Computed values

polar orthorhombic hafnium oxide in Pca2₁, #29, substitutional In on the Hf site, 1 in 8 by r²SCAN → length of lattice vector a 5.233 Å, unit cell dimension b 5.067 Å, lattice constant c 5.101 Å, mean dopant-site bond length (CN = 7) 2.231 Å, volume change per atom 1.308 %
Hf₄S₅Se₂Te in Cm, #8, neutral Hf-site vacancy (next to 3 S, 1 Se and 2 Te), 24-atom cell by rVV10 (remark: doubtful: the average over energy may be far from the value at the Fermi level itself, and can even change the other way) → DOS near E_F (about ±0.4 eV) 0.078 states/eV per atom
Sc2Ge in P4/nmm, (001) surface, 7.4 Å film by LDA (remark: doubtful: it includes the strain energy of another functional's geometry) → surface formation energy 1.1 J/m²
MoAlB4 in Immm, C substituting for B, 1 in 16 by PBEsol → energy of substitution 1.6 eV
Ag₃AuCu₂Ga₄ in Amm2, #38 by r2SCAN+SOC → DOS near E_F (about ±0.4 eV) 0.290 states/eV per atom
VNCl₄ in P1̄, #2, neutral interstitial N, 36-atom cell by r2SCAN+rVV10 → total magnetic moment per cell 3 μ_B, maximum local spin moment 1.647 μ_B
HfTi₃Al₂ in P3̄m1, #164 by LDA → DOS near E_F (about ±0.4 eV) 1.028 states/eV per atom
TaSi2C3 in I-4m2, neutral H interstitial, 30-atom cell by r²SCAN → largest atomic shift in the host crystal 0.140 Å
In2Ga3N5 in I-4m2 by BEEF-vdW → calculated widest band gap in the vicinity of the Fermi level 0.609 eV, calculated gap between the highest occupied and lowest unoccupied levels 0.609 eV [observed: In2Ga3N5 (alloy, P63mc): band gap 2.05 eV (film, optical transmission)]
Cu₅Al₄ in I4/mmm, #139, (110) slab, 5.6 Å film by r²SCAN (remark: doubtful) → DOS near E_F (about ±0.2 eV) 0.337 states/eV per atom
Zr₅Ni₄Al in P4/m, #83, substitutional Sc on the Zr site (4-fold site), 1 in 15 by HSE06 → DOS near E_F (about ±0.4 eV) 0.483 states/eV per atom
Hf₂MoO₆ in C2/m, #12 by MS0 → maximum local spin moment 1.769 μ_B
LaSc₃Al₄O₁₂ in Im3̄m, #229 by PBEsol → m_e* 0.65 mₑ
RbLi₂F₃ in I4/mmm, #139, (100) slab, 3.8 Å film by HSE06 → E_vac − E_VBM 8.3 eV
HfZrTi₂Te₈ in C2/m, #12 by HSE06+D3(BJ) → calculated band gap 0.0 eV
Sr₂CaZn₉ in C2/m, #12 by PBEsol (remark: doubtful: it relaxed to a cell whose proportions differ from the given one's by over 8%) → formation energy per atom -0.2 eV per atom
GaAl3Sb4 in I-42m by r²SCAN → calculated widest band gap in the vicinity of the Fermi level 1.131 eV, calculated gap between the highest occupied and lowest unoccupied levels 1.131 eV
Y2CuSe in R-3m, Zr substituting for Y, 1 in 14 by HSE06 → DOS near E_F (about ±0.4 eV) 0.538 states/eV per atom
SiSb₂Te₄ in R3̄m, #166, atomically thin sheet, 2 layers by optPBE-vdW → hole eff. mass (directional harmonic avg.) 0.337 mₑ
Ag₂SiSe₃ in Cmc2₁, #36 by SevenNet-l3i5 (machine-learned potential) → formation energy per atom -0.3 eV per atom
TiPt8 in I4/mmm, Au substituting for Pt (next to 11 Pt and 1 Ti), 12.5% Au by PBEsol+DMFT → largest paramagnetic-state d-shell local moment at long times 0.050 μ_B, max. d-shell μ_inst 1.542 μ_B
In₂Au₂Sn in P3̄m1, #164 by r2SCAN+SOC → formation energy per atom -0.2 eV per atom
aluminum niobate (AlNbO₄) in P2/c, #13, (001) slab, 9.7 Å film by TASK → E_vac − E_VBM 6.9 eV
La₂H₂Cl₃I in P3m1, #156, substitutional S on the Cl site (site 2 of 3), 1 in 12 by SevenNet-0+D3(BJ) (machine-learned potential) → energy of substitution 1.9 eV